1. scheelite-type VScO4 (I41/a), Ru at the Sc position (Ru_Sc), 1-in-10 replacement: PBEsol net spin moment of the cell 1 μB, largest spin moment on one atom 0.676 μB
2. Cu2SiS3(110) surface (Cmc21), slab thickness = 16.3 Å: PBEsol calculated band gap 1.06 eV; vs lab value: bulk Cu2SiS3 (phase not stated): band gap = 2.56 eV
3. HfS3 (P21/m), vanadium at the Hf position, 1-in-8 replacement: HSE06+D3(BJ) calculated widest gap near the Fermi level 1.954 eV, calculated gap between filled and empty levels 1.954 eV, net spin moment of the cell 1 μB, largest spin moment on one atom 1.363 μB; vs lab value: undoped HfS3 (monoclinic P2_1/m, P21/m): band gap = 2.45 eV (single crystal, UV-VIS absorption)
4. RhAgRb2Cl6 (P-3m1): PBEsol (remark: without LO-TO splitting) highest zone-center phonon 321 cm⁻¹
5. V2Nb (P63/mmc): HSE06 bulk modulus 211 GPa
6. Ti3CrC2N2 (P4mm): PBEsol+DMFT largest lasting moment of a d shell in the paramagnet 2.266 μB, largest instantaneous moment of a d shell 2.701 μB
7. BaPd3Ge (Imma), neutral Ge vacancy, 30-atom cell: PBEsol density of states within about 0.4 eV of the Fermi level 0.376 states/eV per atom
8. GaV4Ta4Ge3 (P2/m): r2SCAN density of states within about 0.4 eV of the Fermi level 0.646 states/eV per atom, shear modulus (Hill average) 103.6 GPa, Young's modulus (Hill average) 265.2 GPa, energy of mixing from TaVGa and TaVGe in the Imma structure -10.76 meV/atom, Poisson's ratio (Hill average) 0.280, longitudinal speed of sound in a polycrystal 5.502 km/s
9. GaIn3P2Sb2 (R3m), Zn at the Ga position (ZnGa), 1-in-4 replacement: PBEsol density of states within about 0.4 eV of the Fermi level 0.126 states/eV per atom
10. Fe3Ge (Fm-3m), Sn at the Fe position (SnFe) (next to 4 Fe and 4 Ge), 1-in-24 replacement: PBEsol+DMFT largest lasting moment of a d shell in the paramagnet 2.428 μB, largest instantaneous moment of a d shell 2.661 μB
11. Ga5NiPdSr (Imm2): vdW-DF3-opt1 density of states within about 0.2 eV of the Fermi level 0.304 states/eV per atom
12. Pb2Ru (P4/mmm): HSE06 volume 23.6 Å³ per atom
13. Mn2Cr3GaS8 (R-3m), Cu substituting for Mn, 1 in 4: r2SCAN substitution energy 1.81 eV
14. SnHgS (P-1), neutral Hg-on-Sn antisite defect (HgSn), 36-atom supercell, elemental reference states: LDA (remark: doubtful: it includes the strain energy of another functional's geometry) formation energy 0.57 eV
15. TiTaW2 (F-43m): PBEsol+DMFT largest lasting moment of a d shell in the paramagnet 0.181 μB, largest instantaneous moment of a d shell 1.608 μB, mass enhancement of the quasiparticles 1.064
16. CaIr2Zn4 (I4/mmm): r²SCAN+SOC density of states within about 0.4 eV of the Fermi level 0.494 states/eV per atom